Computed values

compound & symmetry & case & theory & result & measured \\
\hline
rhombohedral SrSn$_3$ & R$\bar{3}$m, rhombohedral & Y$_{\mathrm{Sr}}$ (site 1 of 2), 1 in 8 & GGA-PBEsol & a 6.796 angstrom; c-axis lattice parameter 33.02 angstrom; average distance from the impurity site to the 12 nearest atoms 3.381 angstrom; change in average atomic volume -1.472 % & - \\
orthorhombic ScZr$_2$Fe & Pnma, orthorhombic & W$_{\mathrm{Sc}}$, 12.5% W & r²SCAN & a 6.258 angstrom; b lattice parameter 8.884 angstrom; c-axis lattice parameter 5.704 angstrom; average distance from the impurity site to the 2 nearest atoms 2.380 angstrom; change in average atomic volume -1.392 % & - \\
hexagonal ScAgGe & P$\bar{6}$m2, hexagonal & - & r²SCAN & a 4.341 angstrom; c-axis lattice parameter 6.893 angstrom; crystallographic density D$_x$ 6.656 g cm⁻³; average nearest-neighbour interatomic distance 2.682 angstrom; shortest interatomic distance d$_{min}$ 2.587 angstrom & - \\
rhombohedral Ca$_3$Pd$_2$ & R$\bar{3}$, rhombohedral & - & r²SCAN & a 8.920 angstrom; c-axis lattice parameter 16.89 angstrom & a = 8.939, c = 16.9 Å (hR45) \\
tetragonal ScTe & P4/nmm, tetragonal & - & r²SCAN & a 4.028 angstrom; c-axis lattice parameter 6.301 angstrom; crystallographic density D$_x$ 5.606 g cm⁻³; average nearest-neighbour interatomic distance 2.914 angstrom; shortest interatomic distance d$_{min}$ 2.914 angstrom & ScTe (hexagonal, P63/mmc): density 5.65 g/cm³ (298 K) \\
orthorhombic UBN & Cmcm, orthorhombic & - & r²SCAN & a 3.580 angstrom; b lattice parameter 11.77 angstrom; c-axis lattice parameter 3.244 angstrom; crystallographic density D$_x$ 12.77 g cm⁻³; average nearest-neighbour interatomic distance 1.799 angstrom; shortest interatomic distance d$_{min}$ 1.512 angstrom & a = 3.585, b = 11.827, c = 3.325 Å (diffraction, on the paper's own axes), density 12.39 g/cm³ (orthorhombic, X-ray density from lattice parameters, X-ray diffraction) \\
HfZrWIr & F-43m & - & r²SCAN & a 6.578 angstrom; crystallographic density D$_x$ 15.07 g cm⁻³; average nearest-neighbour interatomic distance 2.848 angstrom; mean bond length at the W site for 8-fold coordination 2.848 angstrom & - \\
wurtzite CuH & - & Hg$_{\mathrm{Cu}}$, 1 in 18 & GGA-PBEsol & a 2.788 angstrom; c-axis lattice parameter 4.802 angstrom; average distance from the impurity site to the 4 nearest atoms 2.187 angstrom; change in average atomic volume 3.681 % & - \\
tetragonal TiAgAl$_2$ & P4/mmm, tetragonal & - & r²SCAN & a 2.884 angstrom; c-axis lattice parameter 7.748 angstrom & - \\
hexagonal Mg$_3$PtGa$_3$Ge$_2$ & P$\bar{6}$2m, hexagonal & As$_{\mathrm{Ge}}$, 16.7% As & r²SCAN & a 6.765 angstrom; c-axis lattice parameter 3.999 angstrom; average distance from the impurity site to the 9 nearest atoms 2.813 angstrom; change in average atomic volume 0.055 % & - \\
orthorhombic Y$_2$AgSe & Cmcm, orthorhombic & - & r²SCAN & a 4.025 angstrom; b lattice parameter 23.24 angstrom; c-axis lattice parameter 4.192 angstrom; crystallographic density D$_x$ 6.178 g cm⁻³; average nearest-neighbour interatomic distance 2.872 angstrom; shortest interatomic distance d$_{min}$ 2.871 angstrom & - \\
xifengite (Fe$_5$Si$_3$) & - & Sb$_{\mathrm{Fe}}$ (15-fold site), 1 in 20 & r²SCAN & a 6.787 angstrom; c-axis lattice parameter 4.654 angstrom; average distance from the impurity site to the 15 nearest atoms 2.876 angstrom; change in average atomic volume 2.685 % & - \\
rhombohedral Mo$_3$Si$_5$C$_8$ & R3m, rhombohedral & P$_{\mathrm{Si}}$ (site 4 of 5), 5% P & r²SCAN & a 3.090 angstrom; c-axis lattice parameter 65.31 angstrom; average distance from the impurity site to the 4 nearest atoms 1.824 angstrom; change in average atomic volume -0.347 % & - \\
Nb4W3C3N4 & P3m1 & - & r²SCAN & a 2.939 angstrom; c-axis lattice parameter 20.06 angstrom & - \\
orthorhombic HfZr$_2$Rh$_3$ & Immm, orthorhombic & - & r²SCAN & a 3.256 angstrom; b lattice parameter 4.372 angstrom; c-axis lattice parameter 15.07 angstrom; crystallographic density D$_x$ 10.37 g cm⁻³; average nearest-neighbour interatomic distance 2.719 angstrom; shortest interatomic distance d$_{min}$ 2.705 angstrom & - \\
MgMoIr2 & P4/mmm & Pt substituting for Ir, 1 in 16 & r²SCAN & a 2.857 angstrom; c-axis lattice parameter 7.312 angstrom; average distance from the impurity site to the 12 nearest atoms 2.783 angstrom; change in average atomic volume 0.207 % & - \\
TaFeGe & P63mc & - & r²SCAN & a 4.128 angstrom; c-axis lattice parameter 5.979 angstrom; crystallographic density D$_x$ 11.65 g cm⁻³; average nearest-neighbour interatomic distance 2.484 angstrom; shortest interatomic distance d$_{min}$ 2.440 angstrom & - \\
CuHg2GaTe4 & I-42m & Ni substituting for Cu, 1 in 4 & r²SCAN & a 6.281 angstrom; c-axis lattice parameter 12.64 angstrom; average distance from the impurity site to the 4 nearest atoms 2.554 angstrom; change in average atomic volume -0.110 % & - \\
MnNi3Zn2 & P4/mmm & In substituting for Zn, 1 in 8 & r²SCAN & a 2.913 angstrom; c-axis lattice parameter 8.627 angstrom; average distance from the impurity site to the 14 nearest atoms 2.726 angstrom; change in average atomic volume 2.668 % & - \\
tetragonal Rb$_2$TeAt$_6$ & I4/m, tetragonal & - & HSE & a 8.309 angstrom; c-axis lattice parameter 12.66 angstrom; crystallographic density D$_x$ 5.923 g cm⁻³; average nearest-neighbour interatomic distance 3.245 angstrom; shortest interatomic distance d$_{min}$ 3.045 angstrom & - \\
orthorhombic Ca$_2$CuO$_3$ & Immm, orthorhombic & Li$_{\mathrm{Cu}}$, 1 in 5 & r²SCAN & a 3.245 angstrom; b lattice parameter 3.740 angstrom; c-axis lattice parameter 12.17 angstrom; average distance from the impurity site to the 4 nearest atoms 1.965 angstrom; change in average atomic volume -0.668 % & - \\
orthorhombic Hf$_2$TiVO$_8$ & Pmmm, orthorhombic & Er$_{\mathrm{Hf}}$ (site 1 of 2), 1 in 6 & GGA-PBEsol & a 3.094 angstrom; b lattice parameter 6.588 angstrom; c-axis lattice parameter 6.682 angstrom; average distance from the impurity site to the 6 nearest atoms 2.178 angstrom; change in average atomic volume 0.954 % & - \\
orthorhombic TaRhSi & Pnma, orthorhombic & vanadium-for-tantalum substitution, 1 in 8 & r²SCAN & a 6.357 angstrom; b lattice parameter 3.729 angstrom; c-axis lattice parameter 7.272 angstrom; average distance from the impurity site to the 15 nearest atoms 2.914 angstrom; change in average atomic volume -0.855 % & - \\
tetragonal Cs$_2$CaCl$_2$I$_2$ & I4/mmm, tetragonal & - & r²SCAN & a 5.485 angstrom; c-axis lattice parameter 19.15 angstrom & - \\